| Compound | Symmetry | System | Method | Remark | Average volume per atom [Å3/atom] | observed |
|---|---|---|---|---|---|---|
| Hf3MoC2N2 | P4mm | - | MACE-MPA-0 (machine-learned potential) | - | 11.7 | - |
| ZrN | P63/mmc | (0001) biaxial strain, ε = -0.8% | DFT-PBEsol | - | 11.7 | unstrained ZrN (Fm-3m): volume 11.99 Å³/atom (diffraction) |
| NbWS4 | Cm | - | optB88-vdW | - | 18.8 | - |
| ordered Cd0.1Zn0.9 | Amm2 | - | PET-MAD-S 1.6 (machine-learned potential) | doubtful: it relaxed to a cell whose proportions differ from the given one's by over 8% | 15.0 | - |
| PbAl2HfO6 | Imm2 | -2% biaxial strain in the (010) plane | DFT-PBE | - | 10.6 | - |
| SrSnO3 | Imma | -1.5% biaxial strain in the (001) plane | PBE+D3(BJ) | - | 13.5 | unstrained SrSnO3 (Pnma): volume 13.07 Å³/atom (diffraction) |
| Ag3CuNi2Sn2 | Pm | - | DFT-PBEsol | - | 15.4 | - |
| TiGeO4 | Cmmm | +1% biaxial strain in the (010) plane | DFT-PBEsol | - | 10.1 | - |
| L12 NbIr3 | - | under 7.5 GPa pressure | DFT (r2SCAN) | - | 14.7 | NbIr3 (Pm-3m) at ambient pressure: volume 14.75 Å³/atom (diffraction) |
| Ga3PAs2 | P3m1 | - | MACE-MPA-0 (machine-learned potential) | - | 22.7 | - |
| ordered Mg0.2Zn0.8O | Cm | (100) biaxial strain, ε = +1% | rigid-ion Morse (force field) | - | 11.8 | - |
| MgZn2O3 | P3m1 | - | MACE-MPA-0 (machine-learned potential) | - | 12.3 | - |
| Nb5N6 | P63/mcm | (10-10) biaxial strain, ε = -2.4% | MACE-MPA-0 (machine-learned potential) | - | 11.0 | unstrained Nb5N6 (P63/mcm): volume 11.02 Å³/atom (diffraction) |
| ordered SrHf0.5Zr0.5O3 | P4/m | - | MACE-MPA-0 (machine-learned potential) | - | 14.2 | - |
| Ca2ZrSnO6 | P4/mmm | - | WC | - | 13.5 | - |
| KLiH2S2 | P-4m2 | at 16 GPa | PET-OMAD-S (machine-learned potential) | - | 12.6 | - |